Calculations on Cu2InAlO4 in C2/m (+0.8% uniaxial strain along [010]) with DFT-LDA yield a unit-cell edge length a of 11.39 Å, a lattice parameter b of 3.047 Å, a unit-cell parameter c of 5.367 Å, a theoretical density of 5.995 g cm⁻³, an average nearest-neighbor distance of 1.867 Å and a shortest O–neighbor distance in the first coordination shell of 1.817 Å. With DFT (PBEsol), we obtain for Au3InSb in P2/m (-3% uniaxial strain along [001]) a unit-cell edge length a of 5.942 Å, a lattice parameter b of 4.868 Å, a unit-cell parameter c of 7.421 Å, a theoretical density of 12.82 g cm⁻³, an average nearest-neighbor distance of 2.752 Å and a shortest In–neighbor distance in the first coordination shell of 2.716 Å. Calculations on ordered ZnGe0.5Si0.5N2 in No. 7 (+1% biaxial strain in the (100) plane) with DFT (PBE) yield a unit-cell edge length a of 5.135 Å, a lattice parameter b of 6.468 Å, a unit-cell parameter c of 5.441 Å, a theoretical density of 5.283 g cm⁻³, an average nearest-neighbor distance of 1.867 Å and a shortest Zn–neighbor distance in the first coordination shell of 2.047 Å. Calculations on rhombohedral graphite (C) in No. 166 (+1% biaxial strain in the (0001) plane) with r2SCAN+rVV10 yield a unit-cell edge length a of 2.482 Å, a unit-cell parameter c of 10.05 Å, a theoretical density of 2.232 g cm⁻³, an average nearest-neighbor distance of 1.433 Å, a shortest C–neighbor distance in the first coordination shell of 1.433 Å and a d_max from C to its first coordination shell of 1.433 Å. When unstrained C (graphite β, rhombohedral, R-3m) is measured, a = 2.461, c = 10.064 Å (298 K). When unstrained C (graphite, P63/mmc) is measured, the density is 2.267 g/cm³ (288 K, X-ray density). With DFT (PBE), we obtain for ordered Na0.8Li0.2F in No. 139 a unit-cell edge length a of 3.273 Å, a unit-cell parameter c of 22.82 Å, a theoretical density of 2.635 g cm⁻³, an average nearest-neighbor distance of 2.213 Å, a shortest Li–neighbor distance in the first coordination shell of 2.108 Å and a d_max from Li to its first coordination shell of 2.314 Å. Calculations on ordered Cd0.5Zn0.5S0.5Se0.5 in No. 160 (-0.5% biaxial strain in the (0001) plane) with DFT (PBEsol) yield a unit-cell edge length a of 3.996 Å, a unit-cell parameter c of 20.20 Å, a theoretical density of 5.152 g cm⁻³, an average nearest-neighbor distance of 2.433 Å, a shortest Zn–neighbor distance in the first coordination shell of 2.400 Å and a d_max from Zn to its first coordination shell of 2.429 Å. With r2SCAN meta-GGA, we obtain for LaBiAl2O6 in R32 (-1% biaxial strain in the (0001) plane) a unit-cell edge length a of 5.312 Å, a unit-cell parameter c of 13.11 Å, a theoretical density of 7.743 g cm⁻³, an average nearest-neighbor distance of 2.001 Å, a shortest Bi–neighbor distance in the first coordination shell of 2.395 Å and a d_max from Bi to its first coordination shell of 2.395 Å. With DFT (PBE), we obtain for Ni3Sn2Sb2 in No. 12 a unit-cell edge length a of 12.33 Å, a lattice parameter b of 4.095 Å, a unit-cell parameter c of 5.304 Å, a theoretical density of 8.351 g cm⁻³, an average nearest-neighbor distance of 2.595 Å and a lattice parameter β (conventional cell) of 102.6 °. With DFT (PBE), we obtain for a freestanding sheet of Ge2Al2S5 a unit-cell edge length a of 3.632 Å, an average nearest-neighbor distance of 2.524 Å and a geometric thickness (center to center of the outermost atoms) of 12.02 Å. With PBE+D3(BJ), we obtain for ordered MoS0.75SeTe0.25 in No. 6 (+0.5% uniaxial strain along [010]) a unit-cell edge length a of 5.621 Å, a lattice parameter b of 3.271 Å, a unit-cell parameter c of 12.61 Å, a theoretical density of 6.612 g cm⁻³, an average nearest-neighbor distance of 2.469 Å and a shortest Se–neighbor distance in the first coordination shell of 2.523 Å. Calculations on GaB5N5P in P3m1 (+1.2% biaxial strain in the (0001) plane) with DFT (PBE) yield a unit-cell edge length a of 2.813 Å, a unit-cell parameter c of 13.94 Å, a theoretical density of 3.908 g cm⁻³, an average nearest-neighbor distance of 1.628 Å, a shortest P–neighbor distance in the first coordination shell of 1.822 Å and a d_max from P to its first coordination shell of 1.970 Å. With DFT (PBEsol), we obtain for MnSiN2 in No. 33 a unit-cell edge length a of 5.166 Å, a lattice parameter b of 6.340 Å, a unit-cell parameter c of 5.080 Å, a theoretical density of 4.433 g cm⁻³ and an average nearest-neighbor distance of 1.819 Å. In experiments on it, a = 5.266, b = 6.519, c = 5.073 Å (orthorhombic wurtzite-derived (beta-NaFeO2 type), 295 K, Pna21 setting, synchrotron powder XRD, on the paper's own axes) and the density is 4.22 g/cm³ (β-NaFeO2 type, directly measured, not X-ray).